| Formula | Symmetry | Case | Method | Remark | Result | lab value |
|---|---|---|---|---|---|---|
| PtNi3Si4 | P21 | +4.5% uniaxial strain parallel to [001] | PBE | - | DOS within ~0.4 eV of EF 0.293 states/eV per atom; σ_uniaxial (tensile > 0) 4.214 GPa | - |
| Ca3Mn2O7 | Cmc21 | +3% uniaxial strain along [001] | r²SCAN | - | average volume per atom 11 Å³/atom | unstrained Ca3Mn2O7 (Cmc21): volume 11.10 Å³/atom (298 K, diffraction) |
| Zn2GaSi | Fm-3m | at 12 GPa | LDA | doubtful: the k-mesh, or the interpolation on it, may be too coarse | DOS within ~0.2 eV of EF 0.406 states/eV per atom; Fermi velocity averaged over the Fermi surface 11.24 10⁵ m/s | - |
| In5Cl9 | R-3c | (0001)-plane biaxial strain: -2.4% | PBEsol | doubtful: the k-points may have missed a band edge, or a crossing of bands | computed direct band gap 2.665 eV | - |
| CoBrCl | - | nanosheet | PBEsol | - | average distance from each atom to its closest neighbor 2.430 Å; thickness t measured between outermost atomic centres 2.991 Å; cell parameter a 3.529 Å; b-axis lattice constant 6.065 Å; average distance from the Co site to its 4 nearest neighbors 2.424 Å | - |
| CuCrSi2O6 | C222 | - | PBE+U | - | cell parameter a 5.404 Å; b-axis lattice constant 10.29 Å; c-axis lattice parameter 5.266 Å | - |
| PtNi3 | Pmmm | +2.4% uniaxial strain along [010] | PBE | - | magnetic moment 0.6 μB/atom | unstrained Ni0.75Pt0.25 (alloy): saturation moment per atom 0.44 μB |
| Y2Fe3GeSi | Pmma | - | PBE | - | average volume per atom 18 Å³/atom | - |
| GaBAs2 | R3m | (10-10) biaxial strain, ε∥ = +2%, ε⊥ = 0 | PBEsol | - | lowest q = 0 optical phonon frequency ν_opt (minus sign if imaginary) 82.07 cm⁻¹ | - |
| Ba3BPO3 | P63/mmc | - | HSE06@PBE | - | computed direct band gap 2.519 eV | - |
| nickeline (nickel arsenide) | P63/mmc | - | PBE | - | average volume per atom 15 Å³/atom | volume 14.07 Å³/atom (diffraction) |
| NaLiCu2O4 | P-1 | - | MACE-MPA-0 (machine-learned potential) | - | lowest q = 0 optical phonon frequency ν_opt (minus sign if imaginary) 115.5 cm⁻¹ | - |